DFT results

Q: What does HSE06@PBE give for 3C-CSi?
A: The calculated E_gap is 2.26 eV.
When CSi (F-43m) is measured, the band gap is 2.2 eV (β (cubic, diamond-type)).

Q: What does PBE give for the (001) surface of AuInSn in C2/m (5.8 Å film)?
A: The calculated E_gap is 0.00 eV.

Task: estimate the PBE0@PBE result for the (100) surface of CdZnTe2 in Pmn21 (6.8 Å film).
Answer: calculated E_gap 3.39 eV

Task: estimate the SCAN result for CrGe2Se3 in Immm.
Answer: calculated E_gap 0.00 eV

Q: What does BLYP give for a (111)-cut slab of NiSi2 (about 9 Å thick, with V for the outermost Si)?
A: The calculated E_gap is 0.00 eV.

Q: What does LAK give for the (100) surface of gamma-N5P3 (3.9 Å film)?
A: The calculated E_gap is 0.17 eV.
Experiment gives N5P3 (amorphous) an optical gap of 5.1 eV (film, approximate value).

Task: estimate the HSE06 result for the (010) surface of HfS3Sn in Pnma (7.4 Å film).
Answer: calculated E_gap 2.23 eV

Task: estimate the RPBE result for the (0001) surface of 4H-Ag in P63/mmc (7.0 Å film).
Answer: calculated E_gap 0.00 eV
In experiments on bulk Ag (phase not stated), the band gap is 0 eV (a metal, no gap).

Q: What does HSE06@PBE give for the (110) surface of zinc-blende SiGe in F-43m (7.9 Å film, hydrogen-capped)?
A: The calculated E_gap is 1.87 eV.
As measured, Si0.5Ge0.5 (alloy, amorphous) has an optical gap of 1.43 eV (film, hydrogenated a-Si,Ge:H, about 50 at.% Ge, magnetron sputtered, Tauc plot).

Q: What does PBEsol give for GeN2OSi in P2_1?
A: The calculated E_gap is 3.80 eV.

Task: estimate the PBE result for GaTe2Tl in I4/mcm (remark: doubtful: the gap is so narrow that the bands may be crossed or inverted).
Answer: calculated E_gap 0.14 eV
As measured, it has a band gap of 1.2 eV (indirect).

Task: estimate the HSE06@PBE result for the (0001) surface of phenacite-type Ge3N4 (4.7 Å film).
Answer: calculated E_gap 1.25 eV

Q: What does HSE06@PBE give for the (110) surface of pyrite-type Se2Zn (4.5 Å film)?
A: The calculated E_gap is 1.97 eV.

Q: What does HSE06 give for AlLu2O6Sc in R3?
A: The calculated E_gap is 6.34 eV.

Task: estimate the PBEsol+D3(BJ) result for the (100) surface of Cd5Se3Te2 in Imm2 (9.0 Å film).
Answer: calculated E_gap 1.47 eV
Measurements on CdSe0.6Te0.4 (hexagonal, P63mc) find a band gap of 1.55 eV (film, optical absorption).

Task: estimate the PBE result for the (100) surface of IrO4Sn in Cmmm (6.6 Å film).
Answer: calculated E_gap 0.00 eV

Q: What does HSE06 give for an isolated sheet of AlGa2In3S6?
A: The calculated E_gap is 3.03 eV.

Q: What does HSE06@PBE give for O8SiSn3 in P2/m?
A: The calculated E_gap is 2.89 eV.

Task: estimate the PBE0@PBE result for Ga3Al3AsP5 in Cm.
Answer: calculated E_gap 2.84 eV

Q: What does LDA give for Mo3SnTe8 in Pm?
A: The calculated E_gap is 0.00 eV.

Task: estimate the r2SCAN result for Ge4MoSi4Ti2W in C2.
Answer: calculated E_gap 0.00 eV

Task: estimate the HSE06@PBE result for the (100) surface of CdMgSe2 in Pmn2_1 (8.5 Å film).
Answer: calculated E_gap 2.87 eV

Task: estimate the PBE+D3(BJ) result for a sheet of Sb2STe2 in R3m (2 layers).
Answer: calculated E_gap 0.32 eV

Task: estimate the PBEsol result for the (100) surface of Bi2O2S in I4/mmm (3.8 Å film).
Answer: calculated E_gap 1.65 eV

Q: What does PBE give for β-F2Sn?
A: The calculated E_gap is 3.18 eV.

Task: estimate the PBE result for the (001) surface of Mg2Cd in Cmcm (10.1 Å film).
Answer: calculated E_gap 0.00 eV

Q: What does PBEsol give for the (010) surface of monoclinic ClKO3 (11.2 Å film)?
A: The calculated E_gap is 5.09 eV.
Experiment gives bulk ClKO3 (P21/m) a band gap of 8.0 eV (reflection and photoemission yield spectra).

Task: estimate the LAK result for the (100) surface of As3GaIn2 in I-4m2 (8.3 Å film).
Answer: calculated E_gap 1.35 eV

Task: estimate the HSE06@PBE result for an isolated sheet of 4H-CdI2 (1 layer).
Answer: calculated E_gap 3.33 eV
In the lab, bulk CdI2 (P63mc) shows a band gap of 3.47 eV (an indirect gap, at an unstated temperature, from the absorption edge).

Q: What does r2SCAN give for a (100)-cut slab of AlGeMn (about 10 Å thick, with Na for the outermost Mn)?
A: The calculated E_gap is 0.00 eV.

Task: estimate the HSE06@PBE result for Hf2Se6Zr in C2/m.
Answer: calculated E_gap 0.95 eV

Task: estimate the PBEsol result for IrCoAl2 in Fm-3m.
Answer: calculated E_gap 0.00 eV